Simulation summary

Crystal, Symmetry, Case, Method, Remark, Result, experiment
chalcopyrite zinc tin phosphide, -, -, BEEF-vdW, -, volume per atom 23.5 Å³/atom, -
orthorhombic lithium cesium sulfate, Pnma, -, optB86b-vdW, -, volume per atom 16.0 Å³/atom, volume = 16.19 Å³/atom (diffraction)
rhombohedral lithium nitrate, R-3c, -, r²SCANh, -, theoretical minimum vertical gap between the valence and conduction bands 5.17 eV, -
tetragonal iron(II) telluride, P4/nmm, -, MS2, -, magnetization M 0.97 Bohr magnetons per atom, -
inverse spinel magnesium ferrite, Imma, -, revPBE+D3, D3 may have made this false, formation enthalpy -1.72 eV/atom, "MgFe2O4 (α, cubic, Fd-3m): formation enthalpy = -1428 kJ/mol"
orthorhombic LaPt, Cmcm, -, rev-vdW-DF2, -, volume per atom 25.0 Å³/atom, -
paraelectric antimony sulfide iodide, -, -, DFT (LDA), -, ε_∞ 12.1, "SbSI (phase not stated): electronic permittivity = 10 (along c, 295 K)"
YFe3, R-3m, -, "MACE-MPA-0 (a learned potential that was trained on PBE), at its own relaxed structure and not DFT's", -, formation enthalpy -0.06 eV/atom, -
rock-salt MgS, Fm-3m, -, OFR2, -, volume per atom 17.2 Å³/atom, volume = 17.61 Å³/atom (diffraction)
A15 V3Sn, Pm-3n, -, HSE06+D3, -, theoretical minimum vertical gap between the valence and conduction bands 0.46 eV, -
SrGa2S4, Fddd, -, DFT (PBE), -, lattice constant a 12.356 angstrom; lattice parameter b 20.765 angstrom; unit cell dimension c 21.235 angstrom, "a = 12.222, b = 20.501, c = 20.843 Å (orthorhombic layered, single crystal, 293 K, Fddd setting, single-crystal XRD, on the paper's own axes)"
rutile MnF2, P42/mnm, on the r2SCAN+U structure, HISS, -, theoretical minimum vertical gap between the valence and conduction bands 5.98 eV, band gap = 9.0 eV (rutile)
C15 ZrMo2, Fd-3m, -, RPBE, -, magnetization M 0.00 Bohr magnetons per atom, -
hexagonal Bi2Ge3O9, P6_3/m, -, rev-vdW-DF2, -, theoretical minimum vertical gap between the valence and conduction bands 2.95 eV, -
LBO (lithium triborate), -, at the r²SCAN equilibrium geometry, an optimally tuned hybrid, -, theoretical minimum vertical gap between the valence and conduction bands 10.44 eV, "band gap = 7.75 eV (298 K, direct)"
Ba3Cr2O8, R-3m, -, r²SCAN+U, -, volume per atom 15.7 Å³/atom, volume = 15.74 Å³/atom (diffraction)